DFT results

When cubic Zn3B7O13Cl boracite is calculated with HSE06, the calculated bandgap is 6.8 eV.
We ran r2SCAN on MoCr in Pm-3m and found that its number of 4d electrons per molybdenum atom in filled states is 5.2, its Mo 4d-band center vs. E_F (occupied states) is -2.98 eV, its number of 3d electrons per chromium atom in filled states is 5.1 and its Cr 3d-band center vs. E_F (occupied states) is -2.32 eV.
We ran r2SCAN on GaIr4Mn3 in Pmmm and found that its largest magnetic moment from the spin density integrated over an atomic sphere is 3.78 Bohr magnetons.
We ran r2SCAN+U shifted to the HSE06 gap on FeBiO3 in R-3 and found that its ordinary refractive index at 589 nm is 2.34 and its real part of the refractive index for E ∥ c at 589 nm is 2.19. Measurements on FeBiO3 (R3c) find a refractive index of 2.6 (film, at 635 nm, approximate, on quartz, grown at 700 °C, transmission). Measurements on FeBiO3 (rhombohedral 3m perovskite, R3c) find a refractive index of 2.836 (film, 47 nm, at 800 nm, in the basal plane, spectroscopic ellipsometry).